La₃CP (space group Cmcm, #63)
functional: DFT-r2SCAN
elastic Debye temperature θD: 259.9 K

Na2ZrSeO6 (space group R-3), on the lattice of Na2ZrTeO6
functional: DFT-PBEsol
remark: doubtful
elastic Debye temperature θD: 622.1 K

Ca₄SSe₃ (space group Cmmm, #65)
functional: DFT-PBEsol
elastic Debye temperature θD: 358.7 K

Pb3HgTe4 (space group P-1), P-1 order
functional: PET-OMat-S (machine-learned potential)
elastic Debye temperature θD: 132.7 K

Ti₅C₂N₃ (space group Immm, #71)
functional: DFT-PBEsol
elastic Debye temperature θD: 973.7 K

Hg₂ZrSb (space group I4̄m2, #119)
functional: DFT-r2SCAN
elastic Debye temperature θD: 182.4 K

V₂Lu (space group P6/mmm, #191)
functional: DFT-PBEsol
elastic Debye temperature θD: 263.1 K

AgSbO (space group Pnma)
functional: DFT-PBEsol
elastic Debye temperature θD: 118.0 K

CaRb₂Cl₂Br₂ (space group I4/mmm, #139)
functional: DFT-PBEsol
elastic Debye temperature θD: 173.7 K

Ga₃InPAs₂Sb (space group P1, #1)
functional: PET-OMAD-S (machine-learned potential)
elastic Debye temperature θD: 281.4 K

NiAs-type palladium monotelluride
functional: DFT-r2SCAN
elastic Debye temperature θD: 177.3 K
observed: Debye temperature 213 K (NiAs-type hexagonal, single crystal, calorimetric, low-temperature specific heat)

PdRb₂S₂ (space group Cmc2₁, #36)
functional: DFT-PBEsol
elastic Debye temperature θD: 188.5 K

AlRhMo₂ (space group P4/mmm, #123)
functional: DFT-HSE06
elastic Debye temperature θD: 480.7 K

Pb₂BaTe₃ (space group P3̄m1, #164)
functional: DFT-r2SCAN
elastic Debye temperature θD: 175.3 K

MgZn3S3Se (space group Cm)
functional: DFT-r2SCAN
elastic Debye temperature θD: 328.3 K

AgTbLa₂ (space group P4/mmm, #123)
functional: MACE-MPA-0 (machine-learned potential)
elastic Debye temperature θD: 153.2 K